Ba2FeBe3As4 [P4/nmm] / r2SCAN / crystal density: 5.40 g/cm3 / energy relative to competing phases: 4 meV atom⁻¹ / cohesive energy Ec: 3.91 eV/atom / total DOS at the Fermi energy: 0.04 per eV per atom
Li2TiO3 [Cc] / PBE / mean atomic volume: 11.4 A^3/atom; vs experimental value: Li2TiO3 (C2/c): volume = 8.86 Å³/atom (diffraction)
BeGeN2 [Pm] / HSE06 / net magnetization: 0.00 μB/atom
SrGe3As2O12 [P-3] / HSE06 / formation energy: -1.69 eV/atom
Hg2SnSe4 [I-4] / r²SCAN+rVV10 / mean atomic volume: 28.1 A^3/atom; vs experimental value: volume = 27.55 Å³/atom (diffraction)
LiWS2 [P21/m] / r2SCAN / calculated Eg: 0.00 eV
FeO(OH)·H2O [Cm] / r²SCAN+U+rVV10 / mean atomic volume: 7.7 A^3/atom
Tl5S2Cl [I4/mcm] / HSE06 / calculated direct band gap: 0.54 eV
RhNbO4 [I41md] / PBE / net magnetization: 0.00 μB/atom
Rb2AgF4 [I4/mmm] / HSE06 / calculated Eg: 0.13 eV
SnSiP2 [R3m] / HSE06 / calculated Eg: 0.60 eV
Ti2MoSbTe6 [P-3m1] / r²SCAN+D4 / net magnetization: 0.00 μB/atom
TlAsO2 [Cc] / HSE06+D3 / net magnetization: 0.00 μB/atom
CaCu2Ge [P63/mmc] / r2SCAN / formation energy: -0.30 eV/atom
Na2Hg3S4 [Ibam] / r²SCAN+rVV10 / net magnetization: 0.00 μB/atom
V3Re3RuSi [R3m] / r2SCAN / net magnetization: 0.00 μB/atom
ScPt2Ga [Fm-3m] / PBE / mean atomic volume: 16.5 A^3/atom
YPtSi2 [Immm] / r2SCAN / mean atomic volume: 18.0 A^3/atom
Ti2SnGeO6 [R3] / r²SCAN+rVV10 / formation energy: -2.54 eV/atom
MgB2O4 [P-1] / r²SCAN+rVV10 / net magnetization: 0.00 μB/atom
brannerite CdV2O6 / r²SCAN+rVV10 / crystal density: 4.89 g/cm3 / energy relative to competing phases: -31 meV atom⁻¹ / cohesive energy Ec: 5.49 eV/atom; vs experimental value: density = 4.28 g/cm³
AgGaSiTe4 [Pc] / r2SCAN / crystal density: 5.37 g/cm3 / energy relative to competing phases: 15 meV atom⁻¹ / cohesive energy Ec: 3.01 eV/atom
LuSF [R-3m] / PBE / K0: 81 GPa
Be2PtS3 [P42/mmc] / r2SCAN / crystal density: 5.40 g/cm3 / energy relative to competing phases: 34 meV atom⁻¹ / cohesive energy Ec: 4.65 eV/atom